DFT results

formula & symmetry & system & functional & cell volume per atom [Å3/atom] & experimental value \\
\hline
trigonal MgCdZn$_2$O$_4$ & P3m1 & pressurized to 8 GPa & MACE-MPA-0+D3(BJ) (machine-learned potential) & 12.4 & - \\
orthorhombic Ta$_3$NbRu$_4$ & Pmmm & pressurized to 1.5 GPa & DFT-PBEsol & 15.4 & - \\
YRe2SiC & Cmcm & +0.5% uniaxial strain along [001] & DFT-PBEsol & 15.3 & - \\
monoclinic BaNaP$_6$ & Cm & - & MACE-MPA-0 (machine-learned potential) & 23.6 & - \\
GeZrO4 & Cmmm & +1% uniaxial strain along [010] & DFT-PBEsol & 11.2 & unstrained GeZrO4 (I41/a): volume = 10.41 Å³/atom (diffraction) \\
Ni3Sn2Bi2 & C2/m & +0.75% biaxial strain in the (001) plane & PET-OMat-S (machine-learned potential) & 19.9 & - \\
tetragonal LaYPt$_4$Ga$_4$ & P4mm & biaxial ε$_∥$ = -1%, (001) plane & DFT-PBEsol & 18.3 & - \\
GaBAsSb & P3m1 & - & DFT-PBEsol & 19.9 & - \\
tetragonal YAlO$_3$ & I4/mcm & - & DFT-PBEsol & 10.0 & YAlO3 (P63/mmc): volume = 12.34 Å³/atom (diffraction) \\
rhombohedral SrMgS$_2$ & R$\bar{3}$m & - & DFT-PBEsol & 21.7 & - \\
trigonal Zn$_2$PCl & P3m1 & - & MACE-MPA-0+D3(BJ) (machine-learned potential) & 22.3 & - \\
rhombohedral WS$_2$ & - & - & vdW-DF-cx & 17.7 & volume = 17.74 Å³/atom (diffraction) \\